{"compound": "MnGaSn", "space_group": "I4/mmm, No. 139", "system": "spins alternating (110) planes", "method": "r2SCAN", "V/N [Å3/atom]": 19.2}
{"compound": "Be₃HgTe₄", "space_group": "P4̄3m, No. 215", "method": "SevenNet-0 (machine-learned potential)", "V/N [Å3/atom]": 25.5}
{"compound": "post-perovskite Fe2O3", "space_group": "Cmcm", "method": "MACE-MPA-0 (machine-learned potential)", "V/N [Å3/atom]": 10.1, "observed": "Fe2O3 (R-3c): volume 10.06 Å³/atom (diffraction)"}
{"compound": "CaSiP₂O₈", "space_group": "C2/c, No. 15", "method": "PBEsol", "V/N [Å3/atom]": 11.0}
{"compound": "MgNi₂Ga", "space_group": "Fm3̄m, No. 225", "method": "SOGGA", "V/N [Å3/atom]": 12.4}
{"compound": "BaAg2GeSSe3", "space_group": "P1", "method": "SevenNet-l3i5+D3(BJ) (machine-learned potential)", "V/N [Å3/atom]": 25.2}
{"compound": "TaCoGe", "space_group": "P4₂/mmc, No. 131", "method": "r2SCAN", "V/N [Å3/atom]": 15.7}
{"compound": "NbMo₂Se₂Te₄", "space_group": "P3m1, No. 156", "method": "rev-vdW-DF2", "V/N [Å3/atom]": 24.8}
{"compound": "Pd5Zn3", "space_group": "Cmmm", "system": "-1.5% biaxial strain in the (010) plane", "method": "PET-MAD-S 1.6 (machine-learned potential)", "V/N [Å3/atom]": 14.0}
{"compound": "LaPdAl₅", "space_group": "P4/mmm, No. 123", "method": "r2SCAN", "V/N [Å3/atom]": 19.6}
{"compound": "C₆H₉N₃Se₂", "space_group": "P2₁, No. 4", "method": "rVV10", "remark": "doubtful", "V/N [Å3/atom]": 12.9}
{"compound": "NbMo", "space_group": "Pm3̄m, No. 221", "system": "-3% uniaxial strain along [110]", "method": "PBEsol", "V/N [Å3/atom]": 16.1}
{"compound": "MnNi₁₅", "space_group": "Pm3̄m, No. 221", "method": "SevenNet-l3i5 (machine-learned potential)", "V/N [Å3/atom]": 10.9}
{"compound": "MgSn5O6", "space_group": "P4mm", "system": "-2% biaxial strain in the (001) plane", "method": "rev-vdW-DF2", "V/N [Å3/atom]": 17.6}
{"compound": "AgI₃", "space_group": "R3̄m, No. 166", "method": "PET-OMat-S (machine-learned potential)", "V/N [Å3/atom]": 40.8}
{"compound": "ilmenite-type ZnSiO₃", "space_group": "R3̄, No. 148", "system": "+1.2% uniaxial strain along [0001]", "method": "MACE-MPA-0+D3(BJ) (machine-learned potential)", "V/N [Å3/atom]": 9.2, "observed": "unstrained ZnSiO3 (C2/c): volume 11.05 Å³/atom (diffraction)"}